| compound | symmetry | system | measured | method | result |
|---|---|---|---|---|---|
| PbLa3Pd3AuO10 | Pm | - | - | r2SCAN | atomic volume 14.5 A^3/atom |
| Cu3ZrTeI5 | P31 | - | - | r2SCAN+rVV10 | atomic volume 31.1 A^3/atom |
| CuTe | Fm-3m | - | CuTe (Pmmn): volume = 21.37 Å³/atom (diffraction) | r2SCAN+rVV10 | atomic volume 20.1 A^3/atom |
| digallium pentatelluride (Ga2Te5) | P4/nnc | temperature: 600, bands: hse06, carriers: holes, doping: 19 | - | strained cells' levels (r2SCAN, without spin-orbit coupling) | hole deformation potential 2.4 eV |
| ScTi4Ni4CuGe5 | I-4 | temperature: 300 | - | Boltzmann equation in PET-MAD, on a structure that the potential relaxed and DFT didn't | coherence (tunnelling) conductivity normalised to total κ_L at room temperature (BTE, MLIP force constants) 1.98 %; fractional four-phonon scattering rate Γ_4/Γ_tot of heat-carrying phonons at room temperature from the Boltzmann transport equation (BTE) using an ML interatomic potential 2.9 %; phonon mean free path at 50% cumulative lattice thermal conductivity at room temperature (BTE, machine-learning potential) 52.1 nm; lattice thermal conductivity along the a axis at room temperature from the Boltzmann transport equation with a machine learning interatomic potential 13.94 W/(m K); BTE-calculated LTC along the b axis at room temperature using a machine-learning force field (MLFF) 13.94 W/(m K); c-axis phonon thermal conductivity κ_ph at room temperature (Boltzmann transport equation, MLFF) 14.92 W/(m K) |
| SrHg3Ti4O12(411) surface | Im-3 | - | - | r2SCAN | surface energy 1.14 J/m² |
| PtBi3 | Im-3 | - | - | r2SCAN+rVV10 | formation energy from the elements -0.15 eV atom⁻¹ |
| CdZnNi2Pt2O8 | C2221 | - | - | r2SCAN+U | atomic volume 11.6 A^3/atom |
| TiW3(10-14) surface | R-3m | - | - | r2SCAN | surface energy 3.49 J/m² |
| lithium lutetium fluoride (LiLuF4) | I41/amd | - | - | r2SCAN | atomic volume 12.6 A^3/atom |
| NiGeO3 | R-3 | - | - | r2SCAN+U+rVV10 | formation energy from the elements -1.67 eV atom⁻¹ |
| ZnSb2Te | R3m | - | - | HSE06 | formation energy from the elements -0.21 eV atom⁻¹ |